spinel Lu$_{2}$CdS$_{4}$ by r²SCAN -> modulus of rigidity 26.2 GPa, modulus of elasticity in tension 70.0 GPa, transverse contraction ratio 0.34, crystal density 5.80 g/cc, B 71.6 GPa, universal elastic anisotropy index 0.59 [experiment: density 5.85 g/cm³ (spinel)]
alpha-SnSe by r2SCAN+rVV10 -> modulus of rigidity 19.5 GPa, modulus of elasticity in tension 48.3 GPa, transverse contraction ratio 0.24, crystal density 6.04 g/cc, B 28.8 GPa, universal elastic anisotropy index 1.7 [experiment: shear modulus 16 GPa (α), Young's modulus 26.4 GPa (ultrasonic pulse echo), Poisson's ratio 0.37 (ultrasonic pulse echo), density 6.18 g/cm³ (orthorhombic), bulk modulus 39.8 GPa (GeS-type orthorhombic (Phase I), powder, 300 K, EOS fit to synchrotron XRD P-V data)]
CaFe4Sn6 (I-42m) by r²SCAN -> modulus of rigidity 37.1 GPa, modulus of elasticity in tension 93.3 GPa, transverse contraction ratio 0.26, crystal density 7.21 g/cc, B 64.2 GPa, universal elastic anisotropy index 0.43
MgAlON (Pca2$_{1}$) by r²SCAN -> modulus of rigidity 83.6 GPa, modulus of elasticity in tension 214 GPa, transverse contraction ratio 0.28, crystal density 3.04 g/cc, B 161 GPa, universal elastic anisotropy index 0.04
CsCl-type YIr by r²SCAN -> modulus of rigidity 46.1 GPa, modulus of elasticity in tension 124 GPa, transverse contraction ratio 0.35, crystal density 11.7 g/cc, B 137 GPa, universal elastic anisotropy index 0.43
clinokurchatovite (CaMgB$_{2}$O$_{5}$) by r²SCAN -> modulus of rigidity 60.9 GPa, modulus of elasticity in tension 155 GPa, transverse contraction ratio 0.27, crystal density 3.01 g/cc, B 106 GPa, universal elastic anisotropy index 0.59
BiPt2Te3 (P-3m1) by r2SCAN+rVV10 -> modulus of rigidity 31.3 GPa, modulus of elasticity in tension 80.4 GPa, transverse contraction ratio 0.28, crystal density 10.7 g/cc, B 57.8 GPa, universal elastic anisotropy index 0.97
Ta$_{6}$RuGa (Pm$\bar{3}$) by r²SCAN -> modulus of rigidity 102 GPa, modulus of elasticity in tension 265 GPa, transverse contraction ratio 0.30, crystal density 15.3 g/cc, B 219 GPa, universal elastic anisotropy index 0.49
CaZnAl3 (I4mm) by r²SCAN -> modulus of rigidity 53.4 GPa, modulus of elasticity in tension 126 GPa, transverse contraction ratio 0.18, crystal density 3.14 g/cc, B 66.4 GPa, universal elastic anisotropy index 0.11
MgCo$_{3}$P$_{8}$O$_{24}$ (C2) by r2SCAN+U -> modulus of rigidity 42.0 GPa, modulus of elasticity in tension 105 GPa, transverse contraction ratio 0.25, crystal density 3.23 g/cc, B 67.9 GPa, universal elastic anisotropy index 0.56
EuRhSi$_{3}$ (I4mm) by r²SCAN -> modulus of rigidity 59.7 GPa, modulus of elasticity in tension 153 GPa, transverse contraction ratio 0.28, crystal density 6.46 g/cc, B 114 GPa, universal elastic anisotropy index 0.05
Cu$_{2}$PdAsSe$_{4}$ (I$\bar{4}$) by r²SCAN -> modulus of rigidity 13.3 GPa, modulus of elasticity in tension 37.5 GPa, transverse contraction ratio 0.41, crystal density 5.87 g/cc, B 68.5 GPa, universal elastic anisotropy index 1.1
MgNbRu2 (Fm-3m) by r²SCAN -> modulus of rigidity 89.3 GPa, modulus of elasticity in tension 234 GPa, transverse contraction ratio 0.31, crystal density 8.78 g/cc, B 203 GPa, universal elastic anisotropy index 0.01
Y$_{2}$Zn$_{3}$Ga$_{2}$ (C2/m) by r²SCAN -> modulus of rigidity 52.0 GPa, modulus of elasticity in tension 128 GPa, transverse contraction ratio 0.24, crystal density 6.41 g/cc, B 80.8 GPa, universal elastic anisotropy index 0.34
MgInGa$_{2}$ (P4/mmm) by r²SCAN -> modulus of rigidity 13.6 GPa, modulus of elasticity in tension 37.5 GPa, transverse contraction ratio 0.38, crystal density 5.77 g/cc, B 53.3 GPa, universal elastic anisotropy index 0.34
Ti$_{3}$SnC$_{2}$ MAX phase (P6$_{3}$/mmc) by r²SCAN -> modulus of rigidity 123 GPa, modulus of elasticity in tension 297 GPa, transverse contraction ratio 0.21, crystal density 5.97 g/cc, B 170 GPa, universal elastic anisotropy index 0.02 [experiment: Young's modulus 245 GPa (312 MAX phase, 298 K, mean over grain orientations, nanoindentation), density 5.95 g/cm³ (theoretical density from lattice parameters)]
Ca3Ni4Al4 (I-43m) by r²SCAN -> modulus of rigidity 40.3 GPa, modulus of elasticity in tension 104 GPa, transverse contraction ratio 0.29, crystal density 3.84 g/cc, B 81.3 GPa, universal elastic anisotropy index 0.03
cubic GeSe by r²SCAN -> modulus of rigidity 49.7 GPa, modulus of elasticity in tension 118 GPa, transverse contraction ratio 0.19, crystal density 5.67 g/cc, B 62.6 GPa, universal elastic anisotropy index 1.0 [experiment: GeSe (Pnma): density 5.6 g/cm³, bulk modulus 37.9 GPa]
Rb$_{2}$ZnGeSe$_{4}$ (I$\bar{4}$2m) by r2SCAN+rVV10 -> modulus of rigidity 16.5 GPa, modulus of elasticity in tension 41.2 GPa, transverse contraction ratio 0.25, crystal density 4.71 g/cc, B 26.9 GPa, universal elastic anisotropy index 0.78
CaGaAl (Pnma) by r²SCAN -> modulus of rigidity 38.1 GPa, modulus of elasticity in tension 93.5 GPa, transverse contraction ratio 0.23, crystal density 3.53 g/cc, B 56.6 GPa, universal elastic anisotropy index 0.55
V3WMn2 (P4/mmm) by r²SCAN -> modulus of rigidity 103 GPa, modulus of elasticity in tension 243 GPa, transverse contraction ratio 0.18, crystal density 9.01 g/cc, B 128 GPa, universal elastic anisotropy index 0.05
Ba$_{7}$Nb(BO$_{3}$)$_{6}$ (R$\bar{3}$) by r²SCAN -> modulus of rigidity 29.3 GPa, modulus of elasticity in tension 76.3 GPa, transverse contraction ratio 0.30, crystal density 4.89 g/cc, B 62.1 GPa, universal elastic anisotropy index 0.21
Y$_{3}$Pd$_{3}$Cu (Imm2) by r²SCAN -> modulus of rigidity 26.9 GPa, modulus of elasticity in tension 73.4 GPa, transverse contraction ratio 0.37, crystal density 7.26 g/cc, B 90.0 GPa, universal elastic anisotropy index 0.42
KNaGdNbO$_{5}$ (P4/nmm) by r²SCAN -> modulus of rigidity 41.9 GPa, modulus of elasticity in tension 108 GPa, transverse contraction ratio 0.29, crystal density 4.95 g/cc, B 84.2 GPa, universal elastic anisotropy index 0.78